First-principles data

Task: estimate the rVV10 result for monoclinic PtCoSe4 (P2/m) (under uniaxial strain of +1.5% in the [010] direction) (remark: without LO-TO splitting).
Answer: highest zone-center phonon frequency 253 cm-1

Task: estimate the HSE12s result for TiIn3 (I4/mmm) (remark: without LO-TO splitting).
Answer: highest zone-center phonon frequency 201 cm-1

Task: estimate the BLYP result for tetragonal ordered Mg0.25Zn0.75O (P-4m2) (at the lattice parameters of CdZn3O4) (remark: without LO-TO splitting).
Answer: highest zone-center phonon frequency 515 cm-1

Q: What does rev-vdW-DF2 give for rhombohedral HfSeH2 (R3m) (-2.25% biaxial strain in (0001), no Poisson relaxation) (remark: without LO-TO splitting)?
A: The highest zone-center phonon frequency is 1524 cm-1.

Q: What does PBEsol give for spinel In2CdO4 (under uniaxial strain of +1% in the [001] direction) (remark: without LO-TO splitting)?
A: The highest zone-center phonon frequency is 579 cm-1.

Q: What does r²SCAN give for trigonal Co3Fe2Ge (P-3m1) (remark: without LO-TO splitting)?
A: The highest zone-center phonon frequency is 269 cm-1.

Task: estimate the PET-OMAD-S (machine-learned potential) result for tetragonal AgMgP (P4/nmm) (remark: without LO-TO splitting).
Answer: highest zone-center phonon frequency 325 cm-1

Task: estimate the r²SCAN result for AlMn2B2 MAB phase (under uniaxial strain of +1% in the [100] direction) (remark: without LO-TO splitting).
Answer: highest zone-center phonon frequency 910 cm-1

Task: estimate the PET-OMAD-S (machine-learned potential) result for orthorhombic Mg4IrPdLa2 (Amm2) (remark: without LO-TO splitting).
Answer: highest zone-center phonon frequency 253 cm-1

Q: What does rVV10 give for trigonal ReNb2ZrS8 (P3m1) (biaxial ε∥ = -0.8%, (0001) plane) (remark: without LO-TO splitting)?
A: The highest zone-center phonon frequency is 381 cm-1.

Q: What does PBEsol give for zinc-blende ZnS (remark: without LO-TO splitting)?
A: The highest zone-center phonon frequency is 279 cm-1.
Experiment gives it a highest zone-centre phonon of 277.5 cm⁻¹ (16 K, Raman scattering).

Task: estimate the LDA result for trigonal Sr2TeI2 (P-3m1) (remark: without LO-TO splitting).
Answer: highest zone-center phonon frequency 156 cm-1

Q: What does MACE-MPA-0 (machine-learned potential) give for tetragonal Al2LaSb (P4/mmm) (remark: without LO-TO splitting)?
A: The highest zone-center phonon frequency is 187 cm-1.

Q: What does PBEsol give for Hf4CN (Cmmm) (remark: without LO-TO splitting)?
A: The highest zone-center phonon frequency is 636 cm-1.

Task: estimate the PBEsol result for Pt5SiAs (P4/mmm) (on the lattice of Ni5SiAs) (remark: without LO-TO splitting).
Answer: highest zone-center phonon frequency 452 cm-1

Task: estimate the PBEsol result for orthorhombic ordered Hg0.6Zn0.4Se (Imm2) (remark: without LO-TO splitting).
Answer: highest zone-center phonon frequency 213 cm-1